First-principles data

formula  space group  method  mean atomic volume [Å³ per atom]  expt.
hafnium tantalum niobium nitride Hf2TaNbN2  P4mm, #99  MACE-MPA-0 (machine-learned potential)  13.9  -
BaSn2O3  Imma  DFT (r2SCAN)  21.5  -
Sc2Ru4GaAl  P4/mmm  DFT (r2SCAN)  14.8  -
LuScMn4C4  F222  MACE-MPA-0 (machine-learned potential)  10.9  -
thallium fluoride TlF3  Pnma, #62  PET-MAD-S 1.6 (machine-learned potential)  12.5  volume = 12.25 Å³/atom (diffraction)
Mo4N8TiV2Zr  C2/m, #12  PET-OMat-S (machine-learned potential)  10.0  -
NbMoAl2 intermetallic  P4mm, #99  SevenNet-l3i5 (machine-learned potential)  16.1  -
AgBr2Cl  C2/m, #12  DFT (r2SCAN)  27.9  -
Ti4Co16CuNi3 intermetallic  P-43m, #215  PET-OMat-S (machine-learned potential)  11.9  -
HfTi3Cu2 intermetallic  P4mm, #99  DFT (PBEsol)  15.6  -
TiIn3Al4N8  P3m1  DFT (PBEsol)  12.6  -
NiAs-type IrSn  -  DFT (r2SCAN)  19.4  volume = 19.05 Å³/atom (diffraction)